Calculated properties

Crystal  Symmetry  System  Theory  Remark  Result  experimental value
ScCu2Al  Fm-3m  -  r²SCAN  -  formation energy -0.4 eV atom⁻¹  -
ZnAlSbTe  R3m  -  perturbation theory (r2SCAN)  -  electronic relative permittivity ε_el provided to AMSET 9.1  -
monoclinic Mn-Ir compound MnIr₅(20-1) surface  P2/m, #10  -  r2SCAN+rVV10  -  work function Φ 5.4 eV  -
orthorhombic calcium titanate  Pnma, #62  -  r2SCAN+rVV10  -  pressure derivative of the average refractive index (dn/dP) -1.23 10⁻³ per GPa; maximum stress-optic coefficient 4.70 per TPa; maximum acousto-optic figure of merit M_2 for longitudinal waves 0.57 10⁻¹⁵ s³/kg; max. Brillouin FOM (n⁷p²/ρv) 48.5 10⁻⁹ m² s/kg  -
orthorhombic ordered CdSe₀.₈S₀.₂  Imm2, #44  -  Boltzmann equation in r2SCAN+rVV10  -  r2SCAN BTE coherent share of κ_lat at room temperature 3.22 %; κ_lat anisotropy (most conductive over least conductive direction) at room temperature in r2SCAN with a dispersion correction 1.28; smallest principal value of the lattice thermal conductivity tensor at room temperature from r²SCAN with van der Waals interactions 4.12 W/m-K; mode-averaged phonon linewidth normalized by frequency at room temperature in r2SCAN with van der Waals corrections 2.4 %; average lattice thermal conductivity at room temperature from the Boltzmann transport equation with r2SCAN 4.79 W/m-K  -
Mo3Ir  Pm-3n  (211) surface  r²SCAN  -  surface formation energy 3.0 J/m²  -
vanadium dioxide(M1)  -  bands: r2scan, kelvin: 600  r2SCAN+DMFT on the frontier bands at 600 K, paramagnetic  -  paramagnetic gap from DMFT on the frontier bands 0.0 eV  VO2 (monoclinic M1, P21/c): band gap 0.6 eV
monoclinic Li₂SbF₅  Cm, #8  carriers: electrons  HSE06 without spin-orbit coupling, at 300 K  -  HSE06 electron DOS effective mass without SOC 1.98 mₑ  -
chalcopyrite silver gallium selenide  I-42d, #122  temperature: 300, mass of: Ag, mass: 63.5  Boltzmann equation in r2SCAN, with Ag's mass set to 63.5  -  average lattice thermal conductivity at room temperature (BTE, r2SCAN) with the atomic mass of one element changed 1.11 W/m-K; r2SCAN Boltzmann-transport lattice thermal conductivity κ_l along the best-conducting direction at room temperature after mass substitution on one element 1.16 W/m-K; κ_lat along the lowest-conductivity axis (T = 300 K, BTE, r²SCAN, mass of one atomic species changed) 1.01 W/m-K; κ_L,max/κ_L,min at room temperature (r²SCAN, BTE, mass of one element modified) 1.14; orientationally averaged lattice thermal conductivity κ_l at room temperature with monoisotopic elements and mass substitution on one species (Peierls–Boltzmann equation, r2SCAN) 1.12 W/m-K; average frequency-normalised phonon broadening at room temperature from Boltzmann transport in r2SCAN with a modified mass for one element 5.20 %  -
In2SbP  I-42d  -  HSE  -  net spin moment 0.0 μB per atom  -
tetragonal DyCuOSe  P4/nmm, #129  -  r2SCAN+rVV10  -  elastic shear modulus 44 GPa; elastic modulus 115 GPa  -
M-fergusonite thulium niobate  -  -  HSE  4f moments left out  net spin moment 0.0 μB per atom  -